Computed values

We ran r2SCAN+SOC on TaWMo2N4 (space group P-3m1) and found that its electronic density of states near the Fermi level (within about 0.2 eV) is 0.325 states/eV per atom. When zinc-blende GaN (space group F-43m) (+3% uniaxial strain along [111]) is calculated with PBEsol on HSE06 bands+SOC, the μn (directional avg., T = 300 K) is 2083 cm²/(V s), the electron mobility along the stress direction at room temperature is 2198 cm²/(V s), the average μe perpendicular to the stress direction at room temperature is 2026 cm²/(V s), the 300 K hole mobility μp, avg. over crystal directions is 111.5 cm²/(V s), the μh along the stress axis at room temperature is 41.72 cm²/(V s) and the mean hole mobility transverse to the applied stress at room temperature is 146.4 cm²/(V s). In experiments on GaN (zincblende, F-43m), the hole mobility is 350 cm²/(V s) (300 K, p-type, acceptor concentration 1e13 cm-3). In experiments on unstrained GaN (β, F-43m), the electron mobility is 760 cm²/(V s) (300 K). When ordered Hf1.5Zr0.5Sn (space group P-4m2, tetragonal) (-1.5% (001) biaxial strain) is calculated with DFT (r2SCAN), the average volume per atom is 22.1 Å3/atom. When Co4FeRu3 (space group Im-3m, cubic) is calculated with SCAN+rVV10, the average volume per atom is 12.4 Å3/atom. We ran PET-OMat-S (machine-learned potential) on TiSi4C5 (space group Imm2, orthorhombic) and found that its lowest zone-centre optic mode frequency (negative when imaginary) is 170.3 cm-1, its Tr(κL)/3 at room temperature is 103.4 W/m·K and its average lattice thermal conductivity of the isotopically pure crystal at room temperature is 113.4 W/m·K. When hexagonal InGaO3 (space group P63/mmc, hexagonal) (strained +2.25% in shear between [0001] and [11-20]) is calculated with DFT (PBEsol), the strain energy Es is 1.692 meV/atom and the stress in shear is 2.087 GPa. When PbMnF6 (space group R-3m, rhombohedral) is calculated with N12, the average volume per atom is 12.6 Å3/atom. When MgZn2O3 (space group P3m1) (at 10 GPa) is calculated with PBE0, the calculated E_gap is 3.84 eV. Experiment gives MgZn2O3 (alloy, P63mc) a band gap of 3.99 eV (film, optical transmission). We ran HSEsol+SOC on Mg2BeTe3 (space group Cc) and found that its electron effective mass m* is 0.36 m_0. When BaZnOTe (space group P63mc, hexagonal) is calculated with evGW0@r2SCAN, the calculated lowest direct band-gap energy E_dir is 3.470 eV. When KScTe2 (space group P63/mmc, hexagonal) (in the unit cell of RbScTe2) is calculated with DFT (LDA) (remark: without LO-TO splitting), the top zone-centre optical mode is 245 cm-1. We ran hybrid DFT (HSE06) on Au2AgGa (space group P4/mmm, tetragonal) and found that its calculated E_gap is 0.00 eV. When monoclinic Ga2S3 (-0.5% uniaxial deformation along [010]) is calculated with hybrid DFT (HSE06), the average volume per atom is 22.2 Å3/atom. As measured, unstrained Ga2S3 (Cc) has a volume of 21.34 Å³/atom (294 K, diffraction). We ran MACE-MPA-0 (machine-learned potential) on Sr2MgAlIn2 (space group Cm, monoclinic) and found that its compression modulus is 32 GPa. We ran DFT (r2SCAN) on Ti3Co2Ir3 (space group P-62m, hexagonal) (-3.6% uniaxial deformation along [0001], cell otherwise fixed) and found that its electronic density of states near the Fermi level (within about 0.2 eV) is 0.910 states/eV per atom, its strain energy Es is 21.64 meV/atom and its axial stress under uniaxial loading (tensile positive) is -14.15 GPa. We ran DFT (PBEsol) on Be2SnGeP2As2 (space group C2) and found that its lowest zone-centre optic mode frequency (negative when imaginary) is 94.96 cm-1.